According to SevenNet-l3i5 (machine-learned potential), MoWN2 (P-6m2) (4 + 4 superlattice) has a volume of 10.4 Å3/atom.

At the r2SCAN+D3(BJ) level, NbSe<sub>2</sub> (R3m, No. 160) shows a volume of 21.8 Å3/atom. As measured, NbSe2 (P-6m2) has a volume of 22.24 Å³/atom (diffraction).

According to WC, PdAl2 (Fm-3m) has a density of states within about 0.4 eV of the Fermi energy of 0.387 states/eV per atom.

At the rVV10 level, ScCoB<sub>2</sub> (Amm2, No. 38) (remark: doubtful: it includes the strain energy of another functional's geometry) shows a heat of formation of -0.27 eV/atom.

According to SevenNet-0 (machine-learned potential), Mn<sub>2</sub>VSi (F-43m, No. 216) has a volume of 11.5 Å3/atom.

According to r2SCAN+D4, Mg3ZnSeSTe2 (Pm) (2 + 2 superlattice) has a volume of 27.4 Å3/atom.

At the r2SCAN+rVV10 level, CrHfN<sub>2</sub> (I4<sub>1</sub>/amd, No. 141) shows a density of states within about 0.4 eV of the Fermi energy of 0.266 states/eV per atom, a spin polarization around the Fermi energy of 10.07 %, a maximum local spin moment of 2.703 Bohr magnetons and an atomic orbital magnetic moment (most magnetic element) of -0.011 Bohr magnetons.

At the MACE-MPA-0 (machine-learned potential) level, Ca2SiGeO6 (Fm-3m) (1 + 1 superlattice) shows a volume of 10.0 Å3/atom.

According to PBEsol, Y<sub>2</sub>SnGe (C2/m, No. 12) (2 + 2 superlattice) has a compression modulus of 78 GPa.

According to r2SCAN, LiPdCu6 (P4/nmm) (2 + 2 superlattice) has a heat of formation of -0.05 eV/atom.

At the PET-MAD-S 1.6 (machine-learned potential) level, Cu<sub>4</sub>Sn<sub>2</sub>BiSb (P-6m2, No. 187) (1 + 1 superlattice) shows a compression modulus of 82 GPa.

According to r2SCAN, zinc-blende ZnS (F-43m, No. 216) has a hole conductivity effective mass (directional harmonic mean) of 0.399 m₀. Measurements on it find a hole mass of 0.59 m_e (zincblende, 300 K).